RbCO2N6 (P-1): theory against experiment

Volume: lab: 13.90 Å³/atom (173 K, diffraction) | calculated: r²SCAN 14.18 Å³/atom; r2SCAN+rVV10 13.49 Å³/atom